{"compound": "Hf₂ZrNbN₄", "space_group": "P6̄m2, hexagonal", "method": "DFT-r2SCAN", "formation enthalpy [eV atom⁻¹]": -1.8}
{"compound": "YAl₂", "space_group": "Fd3̄m, cubic", "method": "DFT-PBE", "remark": "doubtful", "formation enthalpy [eV atom⁻¹]": -0.5, "measured": "formation enthalpy -160 kJ/mol (give or take 0.026, at 298 K, by high-temperature Calvet calorimetry)"}
{"compound": "HfMoO₅", "space_group": "Amm2, orthorhombic", "method": "DFT-PBEsol", "remark": "doubtful: it includes the strain energy of another functional's geometry", "formation enthalpy [eV atom⁻¹]": -2.6}
{"compound": "In₃GaAs₃Sb", "space_group": "Amm2, orthorhombic", "method": "DFT (LDA)", "formation enthalpy [eV atom⁻¹]": -0.2}
{"compound": "BGaAlP₃", "space_group": "Imm2, orthorhombic", "method": "DFT-PBE", "formation enthalpy [eV atom⁻¹]": -0.3}
{"compound": "Pb₂BiNbO₆", "space_group": "P4/mmm, tetragonal", "method": "DFT-PBEsol", "remark": "doubtful: it includes the strain energy of another functional's geometry", "formation enthalpy [eV atom⁻¹]": -1.5}
{"compound": "K₂VNbO₆", "space_group": "Fm3̄m, cubic", "method": "DFT-PBE", "formation enthalpy [eV atom⁻¹]": -2.3}
{"compound": "h-TmMnO₃", "method": "PBE+U", "formation enthalpy [eV atom⁻¹]": -3.1}
{"compound": "Ti₃Se₄", "space_group": "C2/m, monoclinic", "method": "PET-OMat-S (machine-learned potential)", "formation enthalpy [eV atom⁻¹]": -1.2}
{"compound": "Pt₆SbAs", "space_group": "I4mm, tetragonal", "method": "DFT (LDA)", "remark": "doubtful: it includes the strain energy of another functional's geometry", "formation enthalpy [eV atom⁻¹]": 0.0}
{"compound": "CdPbSSe", "space_group": "R3m, rhombohedral", "method": "DFT-PBEsol", "formation enthalpy [eV atom⁻¹]": -0.5}
{"compound": "ZrTi₃O₈", "space_group": "C222, orthorhombic", "method": "SevenNet-0 (machine-learned potential)", "formation enthalpy [eV atom⁻¹]": -3.1}
{"compound": "GeTiO₄", "space_group": "P312, trigonal", "method": "DFT-PBEsol", "formation enthalpy [eV atom⁻¹]": -2.4}
{"compound": "trigonal GeSb₂Te₄", "method": "DFT (LDA)", "formation enthalpy [eV atom⁻¹]": -0.1, "measured": "formation enthalpy -79.14 kJ/mol, or -0.1172 eV/atom (layered tetradymite-like, 298 K, silver-saturated, extrapolated from 455-505 K, EMF of galvanic cells)"}
{"compound": "TiMoN₂", "space_group": "P3̄m1, trigonal", "method": "DFT-PBEsol", "formation enthalpy [eV atom⁻¹]": -1.2}
{"compound": "Pt₃NiTi₂Si₂", "space_group": "Pm, monoclinic", "method": "DFT-r2SCAN", "remark": "doubtful: it includes the strain energy of another functional's geometry", "formation enthalpy [eV atom⁻¹]": -0.7}
{"compound": "Li3Mn2F7", "space_group": "C2/c", "method": "PBE+U", "formation enthalpy [eV atom⁻¹]": -3.0}
{"compound": "L12 Pt₃Ga", "space_group": "Pm3̄m, cubic", "method": "DFT-PBEsol", "formation enthalpy [eV atom⁻¹]": -0.5, "measured": "formation enthalpy -165 kJ/mol, or -0.428 eV/atom (powder, direct synthesis calorimetry at 1373 K)"}
{"compound": "Au₄TiS₄", "space_group": "I4̄2m, tetragonal", "method": "DFT-PBE", "remark": "doubtful: it includes the strain energy of another functional's geometry", "formation enthalpy [eV atom⁻¹]": -0.2}
{"compound": "Pb₄HgSeTe₄", "space_group": "R3m, rhombohedral", "method": "rev-vdW-DF2", "formation enthalpy [eV atom⁻¹]": -0.3}
{"compound": "Sn₄STe₇", "space_group": "Pm, monoclinic", "method": "rev-vdW-DF2", "formation enthalpy [eV atom⁻¹]": -0.1}
{"compound": "ThIr₂", "space_group": "Fd3̄m, cubic", "method": "r2SCAN+rVV10", "formation enthalpy [eV atom⁻¹]": -0.9, "measured": "formation enthalpy -234 kJ/mol, or -0.808 eV per atom (give or take 0.035, by high-temperature direct synthesis calorimetry)"}
{"compound": "ScAgSe2", "space_group": "R3m", "method": "DFT (LDA)", "remark": "doubtful: it includes the strain energy of another functional's geometry", "formation enthalpy [eV atom⁻¹]": -1.1}
{"compound": "InAlCdO₄", "space_group": "R3m, rhombohedral", "method": "SevenNet-0 (machine-learned potential)", "formation enthalpy [eV atom⁻¹]": -1.9}
{"compound": "ZnGe₂SnO₅", "space_group": "P3m1, trigonal", "method": "rev-vdW-DF2", "formation enthalpy [eV atom⁻¹]": -1.3}
{"compound": "PbGa₂H₂", "space_group": "P3̄m1, trigonal", "method": "DFT-PBEsol", "formation enthalpy [eV atom⁻¹]": 0.2}
{"compound": "Th2N2Te", "space_group": "I4/mmm", "method": "SevenNet-0+D3(BJ) (machine-learned potential)", "formation enthalpy [eV atom⁻¹]": -1.9}
{"compound": "PtMoTe4", "space_group": "P-3m1", "method": "rev-vdW-DF2", "formation enthalpy [eV atom⁻¹]": -0.1}
{"compound": "CuMgHBr₂", "space_group": "P2/m, monoclinic", "method": "MACE-MPA-0 (machine-learned potential)", "formation enthalpy [eV atom⁻¹]": -0.5}
{"compound": "Zr₂WMoS₈", "space_group": "P3m1, trigonal", "method": "DFT (LDA)", "remark": "doubtful: it includes the strain energy of another functional's geometry", "formation enthalpy [eV atom⁻¹]": -1.3}
{"compound": "GeScGa₃Te₇", "space_group": "P3m1, trigonal", "method": "rVV10", "formation enthalpy [eV atom⁻¹]": -0.3}
{"compound": "AgCu₃Co₂Sn₂", "space_group": "R3m, rhombohedral", "method": "DFT-PBEsol", "formation enthalpy [eV atom⁻¹]": 0.2}